Simulation summary

crystal & symmetry & system & theory & remark & result & experimental value \\
\hline
RbCl₂F & P4/mmm & under uniaxial strain of +1% in the [100] direction, other dimensions fixed & B3LYP & - & lowest zone-centre optic mode frequency (negative when imaginary) 55.13 cm-1 & - \\
CaMnF₆ & R-3 & - & hybrid DFT (HSE06) & without LO-TO splitting & highest Γ-point phonon frequency 653 cm-1 & - \\
BaTiNb2O8 & P-3m1 & - & r²SCAN+rVV10 & - & average volume per atom 16.7 Å³ per atom & - \\
CsTaF₃ & Pm-3m & - & hybrid DFT (HSE06) & doubtful: a missing or small moment may come from starting with too little spin, or none & calculated energy gap 0.00 eV & - \\
SrBi₂Al₂O₇ & R32 & - & hybrid DFT (HSE06) & - & calculated E_g^dir 4.680 eV & - \\
LiMgTeI & R3m & - & DFT (r2SCAN) & - & a 4.557 angstrom; cell length c 22.31 angstrom; ρ 3.548 g cm⁻³; mean nearest-neighbor separation 2.762 angstrom & - \\
Mg2AgAlS4 & I-42m & - & DFT (r2SCAN) & - & bulk modulus B 65 GPa & - \\
SrCuSF & P4/nmm & - & DD-RSH-CAM & - & calculated E_g^dir 3.958 eV & band gap = 3.1 eV \\
Ta₃NbAsP₃ & Cm & - & DFT (PBEsol) & - & bulk modulus B 207 GPa & - \\
In3GaSe3S & R3m & +3% shear strain between [1-100] and [0001] & rev-vdW-DF2 & - & strain energy per atom 0.642 meV per atom; τ_shear 0.236 GPa & - \\
Ir₅Ni & P4/mmm & ε_biax = +2% in the (110) plane, all other strains zero & HSE12 & - & calculated energy gap 0.00 eV & - \\
BaCaS₂ & R-3m & - & hybrid DFT (HSE06) & - & lowest zone-centre optic mode frequency (negative when imaginary) 105.2 cm-1 & - \\
Zr₆PtZn & Pm-3 & - & DFT (LDA) & - & average volume per atom 19.2 Å³ per atom & - \\
Y₃AsS₂ & P-3m1 & constrained to the Sc₃AsS₂ lattice & DFT (LDA) & - & electronic DOS in a window of about ±0.2 eV centered on the Fermi energy 0.306 states/eV per atom & - \\
Pb2CdSnSe4 & R3m & - & BLYP & - & average volume per atom 31.3 Å³ per atom & - \\
Ba₃Sc₄O₉ & R-3 & - & MACE-MPA-0 (machine-learned potential) & - & bulk modulus B 120 GPa & - \\
NiAl₂ & Pnnm & constrained to the NiSi₂ lattice & DFT (PBEsol) & - & calculated energy gap 0.00 eV & - \\
LaZrCo2Si2 & P-3m1 & -3% biaxial strain in the (0001) plane & DFT (r2SCAN) & - & average volume per atom 17.2 Å³ per atom & - \\
AlB2-type YB₂ & - & - & MS-PBEl & - & enthalpy of formation -0.58 eV atom⁻¹ & - \\
TiAl & P-6m2 & - & DFT (r2SCAN) & - & average volume per atom 16.5 Å³ per atom & - \\
BiGaS3 & P21/m & - & DFT (PBEsol) & - & hole effective mass m_h* harmonically averaged over directions 1.399 m0; isotropic shear modulus μ (Hill approximation) 8.83 GPa; polycrystalline Young's modulus (Hill) 23.45 GPa; Poisson's ratio (Hill) 0.328; longitudinal sound speed in the polycrystalline material 2.662 km s⁻¹ & - \\
NaAlPH & P6₃mc & pressurized to 5 GPa & hybrid DFT (HSE06) & - & calculated energy gap 3.00 eV & - \\
ZrPtGa & P6₃/mmc & - & MS0 & - & average volume per atom 16.9 Å³ per atom & - \\
KLi₂Bi & Pmmn & - & DFT (r2SCAN) & - & enthalpy of formation -0.61 eV atom⁻¹ & - \\